First-principles data

Formula	Symmetry	System	Theory	Remark	Result	observed
CdAg2	No. 227	-	vdW-DF-cx	-	V/N 19.0 Å³/atom	-
LiPbTiH6	I-4m2	-	vdW-DF-cx	-	total magnetic moment per atom 0.07 μ_B/atom	-
C15 ZrW2	-	under biaxial strain of -1.2% in the (001) plane	MACE-MPA-0 (machine-learned potential)	-	V/N 18.6 Å³/atom	unstrained ZrW2 (Fd-3m): volume 18.51 Å³/atom (diffraction)
GaBNP	No. 156	at 10 gigapascals	PBE	without LO-TO splitting	highest Γ-point phonon frequency 913 1/cm	-
ordered In0.5Al0.5N	No. 156	under biaxial strain of -1% in the (0001) plane	PBEsol	-	calculated direct band gap 0.890 eV	In0.5Al0.5N (alloy, wurtzite, P63mc): optical gap 2.56 eV (film, sputtered on sapphire, degenerate n-type 10^20-10^21 cm-3, Burstein-Moss shifted)
MoSSe	P63mc	+2.4% biaxial strain in the (0001) plane	PBE+D3(BJ)	-	elastic strain energy 15.17 meV/atom; average in-plane normal stress (+ tensile, − compressive) 5.513 GPa	-
MnRhCd2	No. 225	-	LDA (VWN)	-	calculated band-gap energy 0.00 eV	-
MoReTe4	-	two-dimensional structure	PBEsol	doubtful	formation energy per atom -0.07 eV/atom	-
HfZrSi2O8	No. 119	under biaxial strain of +0.5% in the (110) plane	PBE	-	V/N 11.1 Å³/atom	-
TiTaNb2	No. 47	in the unit cell of TiTaW2	PBE	-	N(E) within ~0.2 eV of E_F 1.522 states/eV per atom; mean magnitude of the group velocity on the Fermi surface 4.333 10⁵ m/s	-
platinum(IV) sulfide	-	two-dimensional structure, under an in-plane biaxial strain of +4%	GFN1-xTB (tight binding)	-	conduction-band effective mass 0.79 m₀	-
B3NP2	No. 44	under biaxial strain of +1% in the (100) plane	HSE06@PBE	-	calculated band-gap energy 1.44 eV	-